Simulation summary

PET-OMat-S (machine-learned potential) run on Pt2CoRuSi8 (space group P2/m, #10) finished: isotropic shear modulus μ (Hill approximation) = 34.47 GPa, modulus of elasticity (Hill average) = 96.04 GPa
SevenNet-l3i5 (machine-learned potential) run on InAs (space group P63mc), on the lattice of InSb finished: isotropic shear modulus μ (Hill approximation) = 18.32 GPa, modulus of elasticity (Hill average) = 37.78 GPa, elastic stiffness c11 = 39.24 GPa, elastic stiffness c12 = 2.82 GPa, elastic stiffness c13 = -0.76 GPa, elastic stiffness c33 = 39.86 GPa; vs observed: unstrained InAs (F-43m): shear modulus = 28 GPa, Young's modulus = 74 GPa
SevenNet-0 (machine-learned potential) run on Pb3FeS4 (space group Cmmm, #65) finished: isotropic shear modulus μ (Hill approximation) = 21.89 GPa, modulus of elasticity (Hill average) = 58.28 GPa, VRH Poisson's ratio = 0.331, polycrystalline longitudinal sound velocity = 3.514 km/s, isotropic aggregate V_S = 1.764 km/s, Debye temperature from elastic wave velocities = 204.8 K
SevenNet-l3i5 (machine-learned potential) run on zinc metasilicate (ZnSiO3) (space group R32, #155) finished: isotropic shear modulus μ (Hill approximation) = 70.80 GPa, modulus of elasticity (Hill average) = 190.2 GPa, elastic stiffness c11 = 302.8 GPa, elastic stiffness c12 = 197.4 GPa, elastic stiffness c13 = 103.4 GPa, elastic stiffness c33 = 405.0 GPa
GFN1-xTB (tight binding) run on gallium phosphide (GaP) (space group R-3m, #166) finished: isotropic shear modulus μ (Hill approximation) = 33.41 GPa, modulus of elasticity (Hill average) = 84.20 GPa, energy difference ΔE with respect to the Pa-3 phase = -18.63 meV per atom; vs observed: GaP (F-43m): shear modulus = 56 GPa (polycrystal, 298 K), Young's modulus = 140 GPa
non-SCC DFTB (tight binding) run on willemite-II silicon nitride finished: isotropic shear modulus μ (Hill approximation) = 148.1 GPa, modulus of elasticity (Hill average) = 389.0 GPa, energy difference ΔE with respect to the P63/m phase = 18.68 meV per atom, VRH Poisson's ratio = 0.313, Vickers hardness (empirical model) = 22.37 GPa, polycrystalline longitudinal sound velocity = 12.47 km/s; vs observed: Si3N4 (P63/m): Poisson's ratio = 0.28 (ceramic, hot-pressed, average of commercial grades); Si3N4 (phase not stated): shear modulus = 123 GPa (ceramic, hot-pressed), Young's modulus = 300 GPa (ceramic, approximate), Vickers hardness = 1500 kgf/mm² (ceramic), longitudinal speed of sound = 11 km/s (ceramic, 298 K, hot-pressed)
PET-OMat-S (machine-learned potential) run on CrTiZrC (space group P-6m2, #187) finished: isotropic shear modulus μ (Hill approximation) = 56.85 GPa, modulus of elasticity (Hill average) = 147.1 GPa, elastic stiffness c11 = 225.3 GPa, elastic stiffness c12 = 92.34 GPa, elastic stiffness c13 = 59.14 GPa, elastic stiffness c33 = 204.4 GPa
PET-OMat-S (machine-learned potential) run on Sn2Ag5Pd (space group Pmm2, #25) finished: isotropic shear modulus μ (Hill approximation) = 19.53 GPa, modulus of elasticity (Hill average) = 54.18 GPa, VRH Poisson's ratio = 0.387, polycrystalline longitudinal sound velocity = 3.304 km/s, isotropic aggregate V_S = 1.417 km/s, Debye temperature from elastic wave velocities = 179.1 K
PET-OMat-S (machine-learned potential) run on AlIn7As3Sb5 (space group P3m1, #156) finished: isotropic shear modulus μ (Hill approximation) = 19.71 GPa, modulus of elasticity (Hill average) = 51.06 GPa, elastic stiffness c11 = 68.19 GPa, elastic stiffness c12 = 31.56 GPa, elastic stiffness c13 = 22.53 GPa, elastic stiffness c33 = 84.80 GPa
MACE-MPA-0 (machine-learned potential) run on VFeAs2 (space group Pmn21, #31) finished: isotropic shear modulus μ (Hill approximation) = 73.92 GPa, modulus of elasticity (Hill average) = 183.2 GPa, VRH Poisson's ratio = 0.239, polycrystalline longitudinal sound velocity = 5.427 km/s, isotropic aggregate V_S = 3.177 km/s, Debye temperature from elastic wave velocities = 429.6 K
MACE-MPA-0 (machine-learned potential) run on VHfC (space group Pnma, #62) finished: isotropic shear modulus μ (Hill approximation) = 46.94 GPa, modulus of elasticity (Hill average) = 126.5 GPa
DFT-LDA run on Pb3SSe2 (space group Immm, #71) finished: isotropic shear modulus μ (Hill approximation) = 34.67 GPa, modulus of elasticity (Hill average) = 87.43 GPa, VRH Poisson's ratio = 0.261, polycrystalline longitudinal sound velocity = 3.535 km/s, isotropic aggregate V_S = 2.010 km/s, Debye temperature from elastic wave velocities = 224.1 K
PET-OMat-S (machine-learned potential) run on tetracobalt nitride (Co4N) (space group Pm-3m, #221) finished: isotropic shear modulus μ (Hill approximation) = 99.12 GPa, modulus of elasticity (Hill average) = 257.4 GPa, elastic stiffness c11 = 386.8 GPa, elastic stiffness c12 = 125.9 GPa, elastic stiffness c44 = 82.40 GPa
Stillinger-Weber (force field) run on Cd7SeSTe5 (space group Cm) finished: isotropic shear modulus μ (Hill approximation) = 23.03 GPa, modulus of elasticity (Hill average) = 59.25 GPa, VRH Poisson's ratio = 0.286, polycrystalline longitudinal sound velocity = 3.653 km/s, isotropic aggregate V_S = 1.999 km/s, Debye temperature from elastic wave velocities = 209.9 K
SevenNet-l3i5 (machine-learned potential) run on AlGa3In2N6 (space group Cm, #8) finished: isotropic shear modulus μ (Hill approximation) = 75.81 GPa, modulus of elasticity (Hill average) = 195.4 GPa
MACE-MPA-0 (machine-learned potential) run on AlGaIn2O4 (space group P-3m1, #164) finished: isotropic shear modulus μ (Hill approximation) = 64.67 GPa, modulus of elasticity (Hill average) = 166.7 GPa, elastic stiffness c11 = 243.3 GPa, elastic stiffness c12 = 98.86 GPa, elastic stiffness c13 = 35.34 GPa, elastic stiffness c33 = 359.8 GPa
PET-MAD-S 1.6 (machine-learned potential) run on Mo2P3F3 (space group Cmmm, #65) finished: isotropic shear modulus μ (Hill approximation) = 43.36 GPa, modulus of elasticity (Hill average) = 113.6 GPa, VRH Poisson's ratio = 0.310, polycrystalline longitudinal sound velocity = 6.713 km/s, isotropic aggregate V_S = 3.524 km/s, Debye temperature from elastic wave velocities = 430.0 K
GFN1-xTB (tight binding) run on wurtzite InP (space group P63mc) finished: isotropic shear modulus μ (Hill approximation) = 25.38 GPa, modulus of elasticity (Hill average) = 67.68 GPa, elastic stiffness c11 = 103.0 GPa, elastic stiffness c12 = 52.46 GPa, elastic stiffness c13 = 43.18 GPa, elastic stiffness c33 = 126.6 GPa; vs observed: InP (F-43m): shear modulus = 34 GPa; InP (zincblende, F-43m): Young's modulus = 93.8 GPa (isotropic polycrystal average)
PET-OMat-S (machine-learned potential) run on CoAgCu2 (space group R-3m) finished: isotropic shear modulus μ (Hill approximation) = 44.01 GPa, modulus of elasticity (Hill average) = 118.8 GPa, elastic stiffness c11 = 216.9 GPa, elastic stiffness c12 = 110.9 GPa, elastic stiffness c13 = 80.54 GPa, elastic stiffness c33 = 211.0 GPa
PET-MAD-S 1.6 (machine-learned potential) run on Mg6SeTe5 (space group Cm, #8) finished: isotropic shear modulus μ (Hill approximation) = 13.92 GPa, modulus of elasticity (Hill average) = 37.12 GPa, VRH Poisson's ratio = 0.334, polycrystalline longitudinal sound velocity = 3.889 km/s, isotropic aggregate V_S = 1.942 km/s, Debye temperature from elastic wave velocities = 203.6 K
r2SCAN meta-GGA run on Sc2GaN3 (space group P3m1), on the lattice of In2GaN3 finished: isotropic shear modulus μ (Hill approximation) = 60.52 GPa, modulus of elasticity (Hill average) = 156.2 GPa, elastic stiffness c11 = 221.9 GPa, elastic stiffness c12 = 86.44 GPa, elastic stiffness c13 = 77.81 GPa
GFN1-xTB (tight binding) run on GaIn2P3 (space group P3m1, #156) finished: isotropic shear modulus μ (Hill approximation) = 29.11 GPa, modulus of elasticity (Hill average) = 76.66 GPa, elastic stiffness c11 = 109.5 GPa, elastic stiffness c12 = 48.84 GPa, elastic stiffness c13 = 45.33 GPa, elastic stiffness c33 = 130.4 GPa
PET-OMAD-S (machine-learned potential) run on TiSiC2 (space group P63mc, #186) finished: isotropic shear modulus μ (Hill approximation) = 78.54 GPa, modulus of elasticity (Hill average) = 205.6 GPa, elastic stiffness c11 = 318.6 GPa, elastic stiffness c12 = 114.0 GPa, elastic stiffness c13 = 103.2 GPa, elastic stiffness c33 = 336.8 GPa
DFT (PBEsol) run on ordered CaCl0.4Br1.6 (space group P4/n, #85) finished: isotropic shear modulus μ (Hill approximation) = 16.42 GPa, modulus of elasticity (Hill average) = 42.29 GPa, elastic stiffness c11 = 63.34 GPa, elastic stiffness c12 = 24.80 GPa, elastic stiffness c13 = 18.86 GPa
MACE-MPA-0 (machine-learned potential) run on SnSiO4 (space group P2) finished: isotropic shear modulus μ (Hill approximation) = 19.12 GPa, modulus of elasticity (Hill average) = 48.48 GPa, VRH Poisson's ratio = 0.268, polycrystalline longitudinal sound velocity = 3.910 km/s, isotropic aggregate V_S = 2.202 km/s, Debye temperature from elastic wave velocities = 297.1 K
PBEsol+D3(BJ) run on ordered In0.5Al0.5As (space group P3m1, #156) finished: isotropic shear modulus μ (Hill approximation) = 31.39 GPa, modulus of elasticity (Hill average) = 81.54 GPa, elastic stiffness c11 = 112.8 GPa, elastic stiffness c12 = 49.78 GPa, elastic stiffness c13 = 36.95 GPa
DFT (PBE) run on rock-salt tin telluride (space group Fm-3m, #225) finished: isotropic shear modulus μ (Hill approximation) = 26.65 GPa, modulus of elasticity (Hill average) = 66.94 GPa, elastic stiffness c11 = 121.2 GPa, elastic stiffness c12 = 7.98 GPa, elastic stiffness c44 = 15.22 GPa, VRH Poisson's ratio = 0.256; vs observed: shear modulus = 19.7 GPa (ultrasonic pulse echo), Young's modulus = 51.2 GPa (ultrasonic pulse echo), C11 = 112.5 GPa (298 K), C12 = 7.5 GPa (298 K), C44 = 9.7 GPa (single crystal), Poisson's ratio = 0.267 (isotropic average of measured elastic constants)
PET-OMAD-S (machine-learned potential) run on ordered Ba0.5Sr0.5Bi3 (space group P4/mmm, #123) finished: isotropic shear modulus μ (Hill approximation) = 19.00 GPa, modulus of elasticity (Hill average) = 50.08 GPa, elastic stiffness c11 = 63.29 GPa, elastic stiffness c12 = 37.96 GPa, elastic stiffness c13 = 36.99 GPa, elastic stiffness c33 = 62.09 GPa
DFT (PBEsol) run on SnPb2Se3 (space group P-3m1, #164) finished: isotropic shear modulus μ (Hill approximation) = 31.28 GPa, modulus of elasticity (Hill average) = 78.64 GPa, elastic stiffness c11 = 93.51 GPa, elastic stiffness c12 = 26.64 GPa, elastic stiffness c13 = 41.65 GPa, elastic stiffness c33 = 78.93 GPa
SevenNet-0 (machine-learned potential) run on GeTiO3 (space group Pm-3m) finished: isotropic shear modulus μ (Hill approximation) = 89.03 GPa, modulus of elasticity (Hill average) = 233.6 GPa, elastic stiffness c11 = 360.4 GPa, elastic stiffness c12 = 130.7 GPa, elastic stiffness c44 = 75.03 GPa, VRH Poisson's ratio = 0.312
MACE-MPA-0 (machine-learned potential) run on ordered Sn0.125Ge0.875 (space group P-43m, #215) finished: isotropic shear modulus μ (Hill approximation) = 32.60 GPa, modulus of elasticity (Hill average) = 83.73 GPa, elastic stiffness c11 = 95.10 GPa, elastic stiffness c12 = 49.43 GPa, elastic stiffness c44 = 41.40 GPa, VRH Poisson's ratio = 0.284
EAM (force field) run on AgMo (space group P-6m2, #187) finished: isotropic shear modulus μ (Hill approximation) = 40.13 GPa, modulus of elasticity (Hill average) = 109.4 GPa, elastic stiffness c11 = 195.8 GPa, elastic stiffness c12 = 122.4 GPa, elastic stiffness c13 = 82.31 GPa, elastic stiffness c33 = 228.2 GPa